First-principles data

Crystal & Space group & System & Method & Remark & Result & experiment \\
\hline
H2GeMoO6 & R-3 & using the H2SnMoO6 cell parameters & GW (G0W0 from PBE) & - & calculated direct band gap 2.368 eV & - \\
zinc-blende ZnS & F-43m & -2.4% biaxial strain in the (001) plane & Stillinger-Weber (force field) & - & E(ε) − E(0) 7.793 meV/atom; average in-plane normal stress (+ tensile, − compressive) -2.985 GPa & - \\
ZnSiSb2 & P4/mmm & - & GGA-PBEsol & doubtful & near-Fermi-level density of states (DOS, window half-width ≈ 0.2 eV) 0.455 states/eV per atom & - \\
ordered GaP0.5As0.5 & P3m1 & (0001) biaxial strain, ε = -3% & PBE0@PBE & - & calculated direct band gap 2.599 eV & GaP0.5As0.5 (alloy, F-43m): smallest direct gap 2.04 eV (polycrystal, 1e+17 carriers per cm³, 300 K, electroreflectance) \\
HgMnSi & F-43m & - & GGA-PBE & not the ground state & volumetric mass density 7.690 g/cm³; mean NN distance 2.709 Å; a-axis lattice constant 6.257 Å; ⟨dNN⟩ (Hg site, 8-fold coordination) 2.709 Å & - \\
Hf2RuTiO8 & C222 & - & GGA-PBEsol & - & near-Fermi-level density of states (DOS, window half-width ≈ 0.4 eV) 0.289 states/eV per atom; spin polarization P close to the Fermi level -74.76 % & - \\
Pb2HfTiO6 & Pmm2 & - & GGA-PBE & - & volumetric mass density 8.730 g/cm³; mean NN distance 2.052 Å; a-axis lattice constant 4.060 Å; b-axis lattice constant 8.015 Å; c 4.307 Å; ⟨dNN⟩ (Hf site, 5-fold coordination) 2.064 Å & - \\
tetragonal PbTiO3 & P4mm & -1.6% biaxial strain in the (110) plane & PET-MAD-S 1.6 (machine-learned potential) & - & mean atomic volume 12.8 Å3/atom & unstrained PbTiO3 (P4mm): volume 12.67 Å³/atom (158 K, diffraction) \\
CoCaCr4O8 & F-43m & - & GGA-PBEsol & not the ground state & mean atomic volume 10.9 Å3/atom & - \\
ordered CdTe0.25S0.75 & P-43m & uniaxial [111] strain of +2.4%, laterally clamped & GGA-PBEsol & - & hole conductivity effective mass (directional harmonic mean) 0.198 m₀; E(ε) − E(0) 3.626 meV/atom; uniaxial stress (+ tensile, − compressive) 2.038 GPa & - \\
face-centered cubic Co & - & - & SCAN & - & near-Fermi-level density of states (DOS, window half-width ≈ 0.2 eV) 0.591 states/eV per atom; average Fermi velocity 5.460 10⁵ m/s; spin polarization P close to the Fermi level -56.60 %; maximum spin magnetic moment on a single atom 1.831 μ_B & Co (cubic close-packed (fcc), nanocrystalline, Fm-3m): ordered moment 1.8 μB (film, 21.6 nm, for Co, 300 K, SQUID magnetometry) \\
HfTiN2 & P4/mmm & +3% biaxial strain in the (001) plane & vdW-DF-cx & doubtful & E(ε) − E(0) 34.54 meV/atom & - \\